{"compound": "ZnVO3", "space_group": "Cmcm", "system": "(010) facet, 5.1 Å thick layer", "method": "HSEsol", "ionisation energy [eV]": 7.00}
{"compound": "Ti2Al", "space_group": "I4/mmm", "system": "neutral H interstitial, 27-atom cell, Ti-rich", "method": "HSE", "remark": "doubtful: it includes the strain energy of another functional's geometry", "formation enthalpy [eV]": -0.52}
{"compound": "Ba3ZrRu2O9", "space_group": "P6_3/mmc", "system": "point defect Mo_Ru, 1 out of 4", "method": "PBEsol+U", "D(E) averaged from about 0.4 eV below to about 0.4 eV above E_F [states/eV per atom]": 0.357}
{"compound": "MgLa2RhO6", "space_group": "P21/c", "method": "GGA-PBEsol", "average volume per atom [A^3/atom]": 12.1, "expt.": "volume 12.37 Å³/atom (diffraction)"}
{"compound": "Ba3Mg3Au6ZnCd2", "space_group": "C2", "method": "SG4", "remark": "doubtful: it includes the strain energy of another functional's geometry", "formation enthalpy [eV per atom]": -0.48}
{"compound": "Ti5Mn4Cu", "space_group": "P4/mmm", "method": "PET-OMat-S (machine-learned potential)", "remark": "without LO-TO splitting", "highest-frequency Γ mode without LO–TO splitting [cm⁻¹]": 300}
{"compound": "Pd5CuSn2", "space_group": "Pbam", "system": "neutral point defect Va_Pd (site 2 of 3), supercell size: 32 atoms", "method": "r²SCAN", "D(E) averaged from about 0.4 eV below to about 0.4 eV above E_F [states/eV per atom]": 0.353}
{"compound": "Ta3B2", "space_group": "P4/mbm", "system": "Fe substituting for Ta (12-fold site), 1 in 18", "method": "HSE", "substitution energy E_sub [eV]": 0.83}
{"compound": "Sc2Cu2Bi", "space_group": "P4/mbm", "system": "(101) facet, 10.0 Å thick layer", "method": "r2SCAN+SOC", "workfunction [eV]": 3.29}
{"compound": "Cs2OsO2F4", "space_group": "I4/mmm", "system": "point defect S_O, 1 out of 8", "method": "MS1", "theoretical HOMO-LUMO energy gap ΔE_HL [eV]": 1.136}
{"compound": "MgLa4Ru", "space_group": "F-43m", "system": "point defect Mn_Ru, 1 out of 4", "method": "r²SCAN", "substitution energy E_sub [eV]": 1.47}
{"compound": "Zr2TiS3Se3", "space_group": "Cm", "method": "HSE06+D3", "average interlayer spacing [Å]": 6.165}
{"compound": "RbZn4As3", "space_group": "P4/mmm", "system": "neutral point defect Va_As (8-fold site), supercell size: 32 atoms", "method": "r²SCAN", "remark": "doubtful", "total magnetization of the cell [μ_B]": 0.480, "largest atomic spin magnetic moment [μ_B]": 0.016}
{"compound": "Sc5Fe2Cu", "space_group": "Fmmm", "system": "point defect Li_Cu, 1 out of 4", "method": "HSE", "D(E) averaged from about 0.4 eV below to about 0.4 eV above E_F [states/eV per atom]": 0.648}
{"compound": "Ba2AuO2Br", "space_group": "R-3m", "system": "point defect Te_Br, 1 out of 4", "method": "r2SCAN+D3(BJ)-ATM", "theoretical widest gap in the density of states around E_F [eV]": 2.456, "theoretical HOMO-LUMO energy gap ΔE_HL [eV]": 0.000}
{"compound": "ScBiTe3", "space_group": "R3m", "system": "free-standing 2D crystal, 2-layer stack", "method": "rVV10", "cleaving energy [J/m^2]": 0.55}
{"compound": "Mg2Ti4CN", "space_group": "P-3m1", "system": "point defect P_C, 1 out of 4", "method": "HSE", "substitution energy E_sub [eV]": 0.84}
{"compound": "CaMnFeGe2", "space_group": "I-4m2", "system": "(100) facet, 7.7 Å thick layer", "method": "HSE", "remark": "doubtful: it includes the strain energy of another functional's geometry", "surface energy per unit area [J/m^2]": 1.25}
{"compound": "CeRu4Sn6", "space_group": "I-42m", "system": "(001) facet, 9.7 Å thick layer", "method": "N12", "theoretical band gap E_g [eV]": 0.00}
{"compound": "Ba2CoB2O6", "space_group": "C2/m", "method": "TASK", "remark": "not the ground state", "largest atomic spin magnetic moment [μ_B]": 2.753}
{"compound": "Ca3Mg2Al7", "system": "(100)-cut slab, ~14 Å thick, indexed on the ordered crystal's axes, outermost Al replaced by Cd", "method": "DFT-LDA", "theoretical band gap E_g [eV]": 0.00}
{"compound": "Sc6MoAs2", "space_group": "P-62m", "system": "(10-10) facet, 12.6 Å thick layer", "method": "GGA-PBEsol", "surface energy per unit area [J/m^2]": 1.13}
{"compound": "cubic Rb2PdI6", "system": "(111) facet, 12.8 Å thick layer", "method": "SCAN+rVV10", "EA [eV]": 5.37}
{"compound": "GaPbIO6", "space_group": "P312", "method": "GGA-PBEsol", "theoretical direct band gap [eV]": 1.996}
{"compound": "Ni3Si4", "space_group": "C2/m", "method": "MS-PBEl", "D(E) averaged from about 0.2 eV below to about 0.2 eV above E_F [states/eV per atom]": 0.324}
{"compound": "stannite Cu2HgGeS4", "system": "point defect Mn_Cu, 1 out of 8", "method": "r2SCAN0", "remark": "doubtful: the moment doesn't fit the electron count, so bands are partly filled on this k-mesh", "theoretical widest gap in the density of states around E_F [eV]": 1.243, "theoretical HOMO-LUMO energy gap ΔE_HL [eV]": 0.000, "total magnetization of the cell [μ_B]": 5, "largest atomic spin magnetic moment [μ_B]": 4.473, "expt.": "undoped Cu2HgGeS4 (high-temperature orthorhombic, Pmn21): band gap 1.6 eV"}
{"compound": "Zr3TiV8N4", "space_group": "I4mm", "method": "r²SCAN", "formation enthalpy [eV per atom]": -0.98}
{"compound": "Ba2SrS3", "space_group": "P-3m1", "method": "GGA-PBEsol", "incompressibility [GPa]": 48}
{"compound": "Ti2PtSi2", "space_group": "P4/mbm", "method": "OFR2", "D(E) averaged from about 0.4 eV below to about 0.4 eV above E_F [states/eV per atom]": 0.598}
{"compound": "Cs2AuCuSe2", "space_group": "C2/m", "system": "(010) facet, 5.4 Å thick layer", "method": "r2SCAN+SOC", "remark": "doubtful: it includes the strain energy of another functional's geometry", "surface energy per unit area [J/m^2]": 0.21}
{"compound": "ZnGeO3", "space_group": "Pnma", "system": "(100) facet, 10.1 Å thick layer", "method": "HSE", "EA [eV]": 4.28}
{"compound": "SnGe13", "space_group": "Imm2", "method": "vdW-DF3-opt2", "D(E) averaged from about 0.4 eV below to about 0.4 eV above E_F [states/eV per atom]": 0.053}